Simulation summary

Task: estimate the r2SCAN result for orthorhombic Zr₃CTe [Cmcm].
Answer: volume 18.9 Å³/atom

Q: What does r²SCAN+U give for RbLuNiO3 [Cmcm]?
A: The volume is 16.4 Å³/atom.

Q: What does r2SCAN give for monoclinic TiW₄ [C2/m]?
A: The volume is 15.9 Å³/atom.

Task: estimate the r²SCAN+rVV10 result for triclinic C₁₆H₁₈N₂O [P1̄].
Answer: volume 8.9 Å³/atom

Q: What does r2SCAN give for lithiowodginite (LiTa₃O₈)?
A: The volume is 11.5 Å³/atom.
In experiments on LiTa3O8 (C2/c), the volume is 11.41 Å³/atom (diffraction).

Task: estimate the r2SCAN result for tetragonal Ba₃Au₂In [P4/mmm].
Answer: volume 33.9 Å³/atom

Task: estimate the r²SCAN+rVV10 result for monoclinic Sr₃Sn₂As₄ [C2/c].
Answer: volume 29.9 Å³/atom

Q: What does r2SCAN give for monoclinic K₄Ge₂O[B₄O₈(OH)]₂ [C2/c]?
A: The volume is 11.7 Å³/atom.

Q: What does r²SCAN+U+rVV10 give for Na3Li3CrBr8 [C2/m]?
A: The volume is 24.0 Å³/atom.

Task: estimate the r2SCAN result for rhombohedral PdRhSe₃ [R3̄].
Answer: volume 19.8 Å³/atom

Q: What does r2SCAN give for monoclinic LaIr₂Sn₂ [P2₁/m]?
A: The volume is 22.3 Å³/atom.

Task: estimate the r²SCAN+U result for monoclinic Bi₂NiRhO₆ [P2₁/c].
Answer: volume 12.1 Å³/atom